First-principles data

r²SCAN run on SiGe7 [P3m1] (remark: doubtful: it includes the strain energy of another functional's geometry) finished: E_f = 0.02 eV/atom
MACE-MPA-0 (machine-learned potential) run on HfSnSi2O8 [I-4m2], -3.6% (001) biaxial strain, out-of-plane dimension fixed finished: lowest ω_opt(Γ) (< 0 if imaginary) = 60.39 cm^-1
GGA-PBEsol run on MgLa2ZrO6 [P2_1/c], +0.75% axial strain in the [100] direction finished: lattice constant a = 5.678 Å, b lattice parameter = 5.747 Å, unit-cell parameter c = 9.802 Å, ρ = 6.210 g/cc, average distance from each atom to its closest neighbor = 2.146 Å, shortest Zr–neighbor distance in the first coordination shell = 2.083 Å
GGA-PBE run on Ga5P4As [R3m] finished: electron effective mass m* = 0.19 m₀
rev-vdW-DF2 run on NbMo3S7Se [P3m1] finished: density of states within about 0.4 eV of the Fermi energy = 0.191 states/eV per atom
r²SCAN run on TaNbN2 [Cm] finished: density of states within about 0.4 eV of the Fermi energy = 0.372 states/eV per atom
GGA-PBEsol run on Co3BN3 [P4/mmm] (remark: not the ground state) finished: ρ = 6.526 g/cc, average distance from each atom to its closest neighbor = 1.674 Å, lattice constant a = 2.695 Å, unit-cell parameter c = 8.042 Å, mean distance between the Co site and its first-shell neighbors = 1.987 Å
rev-vdW-DF2 run on BiSbTe3, 2D sheet finished: ionization energy = 5.24 eV
LDA run on PbZn2Se3 [Immm] finished: E_f = -0.39 eV/atom
r²SCAN run on Zr2GeSiO8 [Cmmm] finished: calculated E_gap = 1.81 eV
GGA-PBEsol run on full-Heusler TiCo2Sn finished: net magnetization = 0.50 μ_B/atom; vs expt.: saturation moment per atom = 0.4925 μB (L2_1 Heusler, 5 K, SQUID magnetometry)
PET-OMAD-S+D3(BJ) (machine-learned potential) run on GaAl6NAs6 [Imm2] finished: lowest ω_opt(Γ) (< 0 if imaginary) = 50.29 cm^-1
GW (G₀W₀@PBE) run on Pb2HfTiO6 [Fm-3m], (001) plane strained biaxially by +1.5% finished: calculated E_gap = 2.58 eV
GGA-PBE run on SnSi2O6 [C2], on the lattice of Si2GeO6 finished: average distance from each atom to its closest neighbor = 1.665 Å, mean distance between the tin site and the 4 closest atoms = 1.946 Å
GGA-PBE run on Ge3Si3N8 [C2], (010) plane strained biaxially by -1% finished: calculated minimum direct band gap = 2.933 eV
HSE06@PBE run on Mo2SSe3 [P3m1] finished: calculated E_gap = 1.11 eV
GFN1-xTB (tight binding) run on brookite TiO2 [Pbca], +3.6% shear deformation between [010] and [001] finished: calculated minimum direct band gap = 2.125 eV; vs expt.: unstrained TiO2 (brookite, Pbca): band gap = 3.2 eV
GGA-PBEsol run on LaYAl2O6 [I-42m], -3.6% uniaxial strain along [100] finished: unit-cell parameter c = 7.638 Å, ρ = 6.120 g/cc, average distance from each atom to its closest neighbor = 1.979 Å, shortest Al–neighbor distance in the first coordination shell = 1.862 Å, largest Al–ligand distance in the first coordination shell = 1.912 Å, average strain perpendicular to the loading direction = 0.882 %
CHGNet 0.3.0 (machine-learned potential) run on Al5GaAs4Sb2 [P1], (100) plane strained biaxially by -2% finished: energy relative to the unstrained structure = 2.331 meV per atom, average in-plane normal stress (+ tensile, − compressive) = -0.701 GPa
PBE+D3(BJ) run on Li2P3 [C2/m] finished: volume = 17.9 Å3/atom
PET-OMat-S (machine-learned potential) run on CuBiO3 [R-3c], at 6 GPa finished: volume = 13.1 Å3/atom
r²SCAN run on InGaSTe [Fmmm], under 4 GPa pressure (remark: doubtful: the k-mesh, or the interpolation on it, may be too coarse) finished: lattice constant a = 6.861 Å, b lattice parameter = 10.27 Å, unit-cell parameter c = 11.05 Å, ρ = 5.874 g/cc, average distance from each atom to its closest neighbor = 2.734 Å, shortest Ga–neighbor distance in the first coordination shell = 3.151 Å
Stillinger-Weber (force field) run on CdHgZn6S8 [P3m1], +2.25% shear deformation between [11-20] and [1-100] finished: energy relative to the unstrained structure = 1.062 meV per atom, shear stress = 0.710 GPa
GGA-PBE run on Li2CdZnP2 [R3m], -3% uniaxial strain along [1-100] finished: average strain perpendicular to the loading direction = 0.642 %